r2SCAN predicts that Na5CuSb2 in R-3m (remark: doubtful: two programs disagree under PBEsol) has a lattice thermal conductivity parallel to c (300 K) of 0.789 W/m-K.
r2SCAN predicts that ordered In0.125Ga0.375Al0.5P in R3m (remark: doubtful) has a lattice thermal conductivity parallel to c (300 K) of 18.92 W/m-K.
PBEsol predicts that Hg3S2Se in P31m (remark: doubtful) has a lattice thermal conductivity parallel to c (300 K) of 0.969 W/m-K.
PBEsol gives anatase titania in I4_1/amd (remark: doubtful: two programs disagree under PBEsol) a lattice thermal conductivity parallel to c (300 K) of 5.551 W/m-K. Experiment gives TiO2 (I41/amd) a thermal conductivity of 4.3 W/(m K) (film, 345 nm, along c, 295 K, time-domain thermoreflectance).
r2SCAN gives ordered In0.5Al0.5P0.25As0.75 in R3m (remark: doubtful) a lattice thermal conductivity parallel to c (300 K) of 9.587 W/m-K.
rev-vdW-DF2 predicts that BSeF in P3m1 (remark: doubtful: two programs disagree under rev-vdW-DF2) has a lattice thermal conductivity parallel to c (300 K) of 1.679 W/m-K.
r2SCAN predicts that β-cristobalite-type germanium oxide in I-42d (remark: doubtful: two programs disagree under PBEsol) has a lattice thermal conductivity parallel to c (300 K) of 8.399 W/m-K. Measurements on GeO2 (P42/mnm) find a thermal conductivity of 52.9 W/(m K) (film, 1100 nm, along c, 300 K, time-domain thermoreflectance).
rev-vdW-DF2 gives CdI2-type silicon(IV) sulfide in P-3m1 (remark: doubtful: two programs disagree under rev-vdW-DF2) a lattice thermal conductivity parallel to c (300 K) of 2.671 W/m-K.
r2SCAN gives ordered Zn0.25Cd0.25Hg0.5Te in P-42m (remark: doubtful) a lattice thermal conductivity parallel to c (300 K) of 0.955 W/m-K.
r2SCAN predicts that InGa4P4Sb in R3m (remark: doubtful) has a lattice thermal conductivity parallel to c (300 K) of 13.67 W/m-K.
r2SCAN predicts that YSc2Al3N6 in P-3m1 (remark: doubtful) has a lattice thermal conductivity parallel to c (300 K) of 7.766 W/m-K.
r2SCAN predicts that In6As5Sb in P-4m2 (remark: doubtful) has a lattice thermal conductivity parallel to c (300 K) of 11.73 W/m-K.
r2SCAN gives silver aluminum diselenide in P-4m2 (remark: doubtful) a lattice thermal conductivity parallel to c (300 K) of 1.129 W/m-K.
r2SCAN gives ordered CuGa0.5Al0.5S2 in I-42m (remark: doubtful) a lattice thermal conductivity parallel to c (300 K) of 8.569 W/m-K.
r2SCAN gives Ca4AsBiO in I4mm (remark: doubtful) a lattice thermal conductivity parallel to c (300 K) of 2.151 W/m-K.
r2SCAN gives Ge5HfN8 in R-3m (remark: doubtful: two programs disagree under PBEsol) a lattice thermal conductivity parallel to c (300 K) of 12.50 W/m-K.
PBEsol gives In5P3Sb2 in R3m (remark: doubtful) a lattice thermal conductivity parallel to c (300 K) of 6.228 W/m-K.
r2SCAN gives ordered Mg0.2Zn0.8Se in R3m (remark: doubtful) a lattice thermal conductivity parallel to c (300 K) of 9.929 W/m-K.
PBEsol predicts that zinc metagermanate in R32 (remark: doubtful) has a lattice thermal conductivity parallel to c (300 K) of 8.580 W/m-K.
PBEsol predicts that Ga3AsBi2 in P3m1 (remark: doubtful; metallic, and in good metals electrons carry most of the heat; the lattice part leaves out scattering by electrons, so may be too high) has a lattice thermal conductivity parallel to c (300 K) of 6.102 W/m-K.
PBEsol predicts that Mg3Zn4S7 in R3m (remark: doubtful) has a lattice thermal conductivity parallel to c (300 K) of 10.95 W/m-K.
r2SCAN predicts that ordered In0.25Ga0.75P0.75As0.25 in P3m1 (remark: doubtful) has a lattice thermal conductivity parallel to c (300 K) of 29.86 W/m-K.
r2SCAN gives Mg2CdO3 in P-3m1 (biaxial ε_∥ = +0.8%, (10-10) plane) (remark: doubtful) a lattice thermal conductivity parallel to c (300 K) of 7.344 W/m-K.
PBEsol gives GaAl2BN4 in I-42m (pressurized to 9 GPa) (remark: doubtful: two programs disagree under PBEsol) a lattice thermal conductivity parallel to c (300 K) of 81.86 W/m-K.
PBEsol predicts that GaAl2N3 in I4/mmm (biaxial ε_∥ = -2.4%, (001) plane) (remark: doubtful) has a lattice thermal conductivity parallel to c (300 K) of 20.97 W/m-K.
PBEsol predicts that ordered Mg0.5Cd0.25Zn0.25Se in I-42m (remark: doubtful) has a lattice thermal conductivity parallel to c (300 K) of 5.671 W/m-K.
PBEsol gives InGa2PAs2 in I-4m2 (remark: doubtful) a lattice thermal conductivity parallel to c (300 K) of 14.20 W/m-K.
rev-vdW-DF2 gives MgI2 in R-3m (remark: doubtful) a lattice thermal conductivity parallel to c (300 K) of 0.640 W/m-K.
r2SCAN gives MgHgZn2Te4 in R3m (remark: doubtful: two programs disagree under PBEsol) a lattice thermal conductivity parallel to c (300 K) of 0.911 W/m-K.
r2SCAN gives InAl4As4Sb in R3m (remark: doubtful) a lattice thermal conductivity parallel to c (300 K) of 13.54 W/m-K.
r2SCAN gives ordered In0.25Ga0.5Al0.25As in P3m1 (remark: doubtful) a lattice thermal conductivity parallel to c (300 K) of 14.97 W/m-K.
PBEsol gives GeSi5 in P3m1 (remark: doubtful: two programs disagree under PBEsol) a lattice thermal conductivity parallel to c (300 K) of 45.77 W/m-K.